{"formula": "Pd2V3", "sg": "I4/mmm", "xc": "DFT (r2SCAN)", "lattice constant a [Å]": 2.972, "lattice parameter c [Å]": 15.73, "mass per unit volume [g/cm³]": 8.741, "average nearest-neighbour interatomic distance [Å]": 2.566, "mean interatomic distance between vanadium and its 8 nearest neighbouring atoms [Å]": 2.563}
{"formula": "N5Nb4", "sg": "I4/m", "case": "+0.8% isotropic strain within the (001) plane", "xc": "DFT (r2SCAN)", "lattice constant a [Å]": 6.938, "lattice parameter c [Å]": 4.262, "mass per unit volume [g/cm³]": 7.150, "average nearest-neighbour interatomic distance [Å]": 2.112, "min. Nb–1NN distance [Å]": 2.089, "largest Nb–ligand distance in the first coordination shell [Å]": 2.240, "observed": "unstrained N5Nb4 (I4/m): a = 6.873, c = 4.298 Å (diffraction)"}
{"formula": "Pt5Al", "sg": "P4/mmm", "xc": "DFT (r2SCAN)", "lattice constant a [Å]": 2.795, "lattice parameter c [Å]": 11.47, "mass per unit volume [g/cm³]": 18.58, "average nearest-neighbour interatomic distance [Å]": 2.690}
{"formula": "Al2In2N3Sb", "sg": "Pm", "case": "-1.5% isotropic strain within the (100) plane", "xc": "DFT (r2SCAN)", "lattice constant a [Å]": 5.959, "b-axis lattice constant [Å]": 3.456, "lattice parameter c [Å]": 6.346, "mass per unit volume [g/cm³]": 5.684, "average nearest-neighbour interatomic distance [Å]": 2.036, "min. N–1NN distance [Å]": 1.844}
{"formula": "zinc-blende AlAs", "sg": "F-43m", "case": "+1% biaxial strain in the (111) plane", "xc": "DFT (r2SCAN)", "lattice constant a [Å]": 5.705, "mass per unit volume [g/cm³]": 3.645, "average nearest-neighbour interatomic distance [Å]": 2.460, "min. Al–1NN distance [Å]": 2.460, "largest Al–ligand distance in the first coordination shell [Å]": 2.474, "perpendicular strain ε_⊥ along the (111) normal [%]": -0.476, "observed": "unstrained AlAs (cubic, F-43m): a = 5.662 Å, density = 3.76 g/cm³ (300 K)"}
{"formula": "β-Mg2Si", "case": "-2% isotropic strain within the (111) plane", "xc": "DFT (r2SCAN)", "lattice constant a [Å]": 6.261, "mass per unit volume [g/cm³]": 2.076, "average nearest-neighbour interatomic distance [Å]": 2.697, "min. Si–1NN distance [Å]": 2.697, "largest Si–ligand distance in the first coordination shell [Å]": 2.754, "perpendicular strain ε_⊥ along the (111) normal [%]": 0.824, "observed": "unstrained Mg2Si (Fm-3m): a = 6.351 Å; unstrained Mg2Si (cubic, Fm-3m): density = 1.94 g/cm³ (298 K)"}
{"formula": "NiAs-type AsTi", "xc": "DFT (r2SCAN)", "lattice constant a [Å]": 3.673, "lattice parameter c [Å]": 6.034, "mass per unit volume [g/cm³]": 5.784, "average nearest-neighbour interatomic distance [Å]": 2.602, "min. As–1NN distance [Å]": 2.602, "largest As–ligand distance in the first coordination shell [Å]": 2.602, "observed": "a = 3.64, c = 6.15 Å (β, NiAs type)"}
{"formula": "AlSCl", "sg": "R3m", "xc": "r²SCAN+D3(BJ)", "lattice constant a [Å]": 3.613, "lattice parameter c [Å]": 18.26, "mass per unit volume [g/cm³]": 2.280, "average nearest-neighbour interatomic distance [Å]": 2.150, "observed": "AlSCl (orthorhombic): density = 1.87 g/cm³"}
{"formula": "Mo3S3Se2Te", "sg": "Cm", "case": "+1.5% isotropic strain within the (001) plane", "xc": "r²SCAN+D3(BJ)", "lattice constant a [Å]": 17.19, "b-axis lattice constant [Å]": 3.324, "lattice parameter c [Å]": 6.730, "mass per unit volume [g/cm³]": 6.030, "average nearest-neighbour interatomic distance [Å]": 2.471, "min. S–1NN distance [Å]": 2.399}
{"formula": "Mg2N2Sr", "sg": "P-3m1", "xc": "DFT (r2SCAN)", "lattice constant a [Å]": 3.610, "lattice parameter c [Å]": 6.348, "mass per unit volume [g/cm³]": 3.806, "average nearest-neighbour interatomic distance [Å]": 2.276, "mean interatomic distance between strontium and its 6 nearest neighbouring atoms [Å]": 2.745, "observed": "a = 3.622, c = 6.359 Å"}
{"formula": "AlCu2Ta", "sg": "Cmmm", "xc": "DFT (r2SCAN)", "lattice constant a [Å]": 4.046, "b-axis lattice constant [Å]": 4.055, "lattice parameter c [Å]": 6.701, "mass per unit volume [g/cm³]": 10.12, "average nearest-neighbour interatomic distance [Å]": 2.574, "mean interatomic distance between tantalum and its 12 nearest neighbouring atoms [Å]": 2.785}
{"formula": "Br4NbOTl", "sg": "C2", "case": "under 1 GPa", "xc": "r²SCAN+rVV10", "lattice constant a [Å]": 12.75, "b-axis lattice constant [Å]": 3.944, "lattice parameter c [Å]": 7.574, "mass per unit volume [g/cm³]": 5.798, "average nearest-neighbour interatomic distance [Å]": 2.432, "min. Nb–1NN distance [Å]": 1.772, "observed": "Br4NbOTl (C2): a = 13.049, b = 4.027, c = 7.706 Å (crystal structure determination, on the paper's own axes)"}
{"formula": "Au2CuSc3", "sg": "P4/mmm", "xc": "DFT (r2SCAN)", "lattice constant a [Å]": 3.338, "lattice parameter c [Å]": 10.00, "mass per unit volume [g/cm³]": 8.823, "average nearest-neighbour interatomic distance [Å]": 2.877}
{"formula": "GeSi6Sn", "sg": "Cm", "xc": "DFT (r2SCAN)", "lattice constant a [Å]": 13.15, "b-axis lattice constant [Å]": 3.962, "lattice parameter c [Å]": 6.878, "mass per unit volume [g/cm³]": 3.385, "average nearest-neighbour interatomic distance [Å]": 2.388, "conventional unit cell angle β [deg]": 99.95}
{"formula": "TiAl3-type InPd3", "case": "ε_[110] = +0.75%, uniaxial", "xc": "DFT (r2SCAN)", "lattice constant a [Å]": 4.140, "lattice parameter c [Å]": 7.477, "mass per unit volume [g/cm³]": 11.25, "average nearest-neighbour interatomic distance [Å]": 2.789, "min. In–1NN distance [Å]": 2.789, "largest In–ligand distance in the first coordination shell [Å]": 2.938, "observed": "unstrained InPd3 (I4/mmm): a = 4.1, c = 7.476 Å"}
{"formula": "Hf2PdSi2", "sg": "Immm", "xc": "DFT (r2SCAN)", "lattice constant a [Å]": 3.790, "b-axis lattice constant [Å]": 5.374, "lattice parameter c [Å]": 8.091, "mass per unit volume [g/cm³]": 10.47, "average nearest-neighbour interatomic distance [Å]": 2.534, "mean interatomic distance between hafnium and its 15 nearest neighbouring atoms [Å]": 3.064}
{"formula": "Ge2SiSn2", "sg": "R3m", "case": "under 8 GPa", "xc": "DFT (r2SCAN)", "lattice constant a [Å]": 4.069, "lattice parameter c [Å]": 50.59, "mass per unit volume [g/cm³]": 5.640, "average nearest-neighbour interatomic distance [Å]": 2.458, "min. Sn–1NN distance [Å]": 2.494, "largest Sn–ligand distance in the first coordination shell [Å]": 2.705}
{"formula": "AlPS3Se", "sg": "P1", "case": "-0.8% isotropic strain within the (001) plane", "xc": "DFT (r2SCAN)", "lattice constant a [Å]": 5.595, "b-axis lattice constant [Å]": 5.700, "lattice parameter c [Å]": 5.927, "mass per unit volume [g/cm³]": 2.725, "average nearest-neighbour interatomic distance [Å]": 2.118, "min. Al–1NN distance [Å]": 2.275}
{"formula": "Al2CNOSc", "sg": "R-3m", "xc": "DFT (r2SCAN)", "lattice constant a [Å]": 3.226, "lattice parameter c [Å]": 44.40, "mass per unit volume [g/cm³]": 3.508, "average nearest-neighbour interatomic distance [Å]": 1.968}
{"formula": "AsNbSi", "sg": "P4/nmm", "case": "-2% isotropic strain within the (110) plane", "xc": "DFT (r2SCAN)", "lattice constant a [Å]": 3.482, "lattice parameter c [Å]": 7.764, "mass per unit volume [g/cm³]": 6.914, "average nearest-neighbour interatomic distance [Å]": 2.566, "min. Nb–1NN distance [Å]": 2.635, "largest Nb–ligand distance in the first coordination shell [Å]": 2.775, "observed": "unstrained AsNbSi (P4/nmm): a = 3.491, c = 7.899 Å"}
{"formula": "Pb4SSnTe4", "sg": "R-3m", "case": "+1% isotropic strain within the (10-10) plane", "xc": "hybrid DFT (HSE06)", "lattice constant a [Å]": 4.488, "lattice parameter c [Å]": 55.74, "mass per unit volume [g/cm³]": 7.566, "average nearest-neighbour interatomic distance [Å]": 3.156, "min. S–1NN distance [Å]": 3.024, "largest S–ligand distance in the first coordination shell [Å]": 3.065}
{"formula": "Cd3MgSTe3", "sg": "R3m", "xc": "DFT (r2SCAN)", "lattice constant a [Å]": 4.501, "lattice parameter c [Å]": 44.12, "mass per unit volume [g/cm³]": 4.997, "average nearest-neighbour interatomic distance [Å]": 2.712}
{"formula": "KLiS2Sn", "sg": "C2/m", "case": "under 2 GPa", "xc": "hybrid DFT (HSE06)", "lattice constant a [Å]": 14.77, "b-axis lattice constant [Å]": 3.916, "lattice parameter c [Å]": 8.628, "mass per unit volume [g/cm³]": 3.107, "average nearest-neighbour interatomic distance [Å]": 2.527, "min. K–1NN distance [Å]": 3.080}
{"formula": "BCuHg2Se4", "sg": "I-4", "xc": "DFT (r2SCAN)", "lattice constant a [Å]": 5.774, "lattice parameter c [Å]": 10.77, "mass per unit volume [g/cm³]": 7.320, "average nearest-neighbour interatomic distance [Å]": 2.276}
{"formula": "InTi5", "sg": "P-62m", "case": "+1% isotropic strain within the (0001) plane", "xc": "DFT (r2SCAN)", "lattice constant a [Å]": 5.150, "lattice parameter c [Å]": 4.728, "mass per unit volume [g/cm³]": 5.415, "average nearest-neighbour interatomic distance [Å]": 2.915, "min. Ti–1NN distance [Å]": 2.909, "largest Ti–ligand distance in the first coordination shell [Å]": 2.992}
{"formula": "CaMgS2", "sg": "R-3m", "xc": "DFT (r2SCAN)", "lattice constant a [Å]": 3.854, "lattice parameter c [Å]": 18.88, "mass per unit volume [g/cm³]": 2.635, "average nearest-neighbour interatomic distance [Å]": 2.688, "minimum nearest-neighbour distance for Mg [Å]": 2.649}
{"formula": "Al2B3N5", "sg": "R3m", "xc": "DFT (r2SCAN)", "lattice constant a [Å]": 2.788, "lattice parameter c [Å]": 34.22, "mass per unit volume [g/cm³]": 3.383, "average nearest-neighbour interatomic distance [Å]": 1.620, "min. B–1NN distance [Å]": 1.519, "largest B–ligand distance in the first coordination shell [Å]": 1.696}
{"formula": "Ba3GeO5", "sg": "P-43m", "xc": "hybrid DFT (HSE06)", "lattice constant a [Å]": 5.564, "mass per unit volume [g/cm³]": 5.444, "average nearest-neighbour interatomic distance [Å]": 2.186, "observed": "Ba3GeO5 (tetragonal): density = 5.79 g/cm³"}
{"formula": "SnS", "sg": "Cmc21", "case": "at 4 GPa", "xc": "r²SCAN+rVV10", "lattice constant a [Å]": 3.961, "b-axis lattice constant [Å]": 11.06, "lattice parameter c [Å]": 4.076, "mass per unit volume [g/cm³]": 5.610, "average nearest-neighbour interatomic distance [Å]": 2.582, "min. Sn–1NN distance [Å]": 2.582, "observed": "SnS (Pnma) at ambient pressure: density = 5.08 g/cm³ (288 to 298 K)"}
{"formula": "La2NNi2O3", "sg": "Fmmm", "xc": "DFT (r2SCAN)", "lattice constant a [Å]": 6.860, "b-axis lattice constant [Å]": 7.798, "lattice parameter c [Å]": 7.841, "mass per unit volume [g/cm³]": 7.240, "average nearest-neighbour interatomic distance [Å]": 2.102}
{"formula": "AlInN2", "sg": "P-4m2", "case": "under 3 GPa", "xc": "DFT-PBEsol", "lattice constant a [Å]": 3.274, "lattice parameter c [Å]": 4.670, "mass per unit volume [g/cm³]": 5.631, "average nearest-neighbour interatomic distance [Å]": 1.963, "min. In–1NN distance [Å]": 2.124, "largest In–ligand distance in the first coordination shell [Å]": 2.124}
{"formula": "CeCoSi3", "sg": "Fmm2", "xc": "DFT (r2SCAN)", "remark": "doubtful: a label or description may not fit the structure that was computed", "lattice constant a [Å]": 5.791, "b-axis lattice constant [Å]": 5.796}